First-principles data

| formula | space group | system | theory | volume [Å³ per atom] | lab value |
|---|---|---|---|---|---|
| monoclinic Ga₆N₈ScY | C2/m, monoclinic | - | DFT-r2SCAN | 10.5 | - |
| Ba | Im-3m | - | optB88-vdW | 61.7 | volume 63.44 Å³/atom (300 K, diffraction) |
| monoclinic ordered Sn₀.₂₅Ge₀.₂₅Si₀.₅O₂ | Pm, monoclinic | [001] axis strained uniaxially by +2.4% | DFT-PBEsol | 9.4 | - |
| trigonal Ge₄Pb₃Sn | P3m1, trigonal | - | PET-MAD-S 1.6 (machine-learned potential) | 31.4 | - |
| monoclinic CdPb₄Se₃Te₂ | Cm, monoclinic | - | GFN1-xTB (tight binding) | 27.4 | - |
| Sr3CdNb2O9 | P-3m1 | - | r²SCAN+rVV10 | 13.8 | - |
| orthorhombic KLaO₆Ti₂ | Pmm2, orthorhombic | - | DFT-PBEsol | 11.8 | - |
| orthorhombic ordered Hf₀.₂₅Zr₀.₇₅O₂ | Amm2, orthorhombic | ε_biax = -3% in the (001) plane | PET-MAD-S 1.6 (machine-learned potential) | 10.7 | - |
| orthorhombic ordered PbZr₀.₅Ti₀.₅O₃ | Amm2, orthorhombic | - | PBE+U | 14.0 | - |
| rock-salt SbSn | Fm3̄m, cubic | - | DFT-PBE | 29.6 | volume 28.79 Å³/atom (diffraction) |
| trigonal HgSeSn₂Te₂ | P3m1, trigonal | - | DFT-PBE | 30.2 | - |
| tetragonal ordered Cs₀.₅Rb₀.₅SnBr₃ | P4/mmm, tetragonal | - | DFT-r2SCAN | 39.6 | - |
| monoclinic Br₄CdPb | P2/m, monoclinic | - | rev-vdW-DF2 | 32.1 | - |
| Zn8S7Te | P3m1 | +1.2% uniaxial strain along [11-20] | Stillinger-Weber (force field) | 21.2 | - |
| rhombohedral ordered In₁.₅Al₀.₅O₃ | R32, rhombohedral | R3-type order, 38% pairs of dissimilar atoms | SevenNet-0 (machine-learned potential) | 12.1 | - |
| hexagonal F₉Mg₂NiRb₃ | P6₃/mmc, hexagonal | - | PBE+U | 14.7 | - |
| In4GaAl3N8 | P3m1 | - | DFT-r2SCAN | 13.1 | - |
| Fe2PtNi | Cmmm | - | EAM (force field) | 11.8 | - |
| tetragonal Co₉HfTaTi | P4mm, tetragonal | - | SevenNet-0 (machine-learned potential) | 12.2 | - |
| cubic O₆PbSr₂Zr | Fm3̄m, cubic | - | SCAN | 14.7 | - |
| trigonal Se | P3₁21, trigonal | ε_biax = +1% in the (0001) plane | MACE-MPA-0+D3(BJ) (machine-learned potential) | 29.1 | unstrained Se (P3121): volume 27.26 Å³/atom (diffraction) |
| monoclinic Cd₄Pt₃ | C2/m, monoclinic | ε_biax = -1.5% in the (001) plane | PET-OMat-S (machine-learned potential) | 20.7 | - |
| Ga2NP | P3m1 | -1% biaxial strain in the (0001) plane | PET-OMat-S (machine-learned potential) | 15.9 | - |
| monoclinic GaHgIn₂Mg₂ | Pm, monoclinic | - | MACE-MPA-0 (machine-learned potential) | 23.0 | - |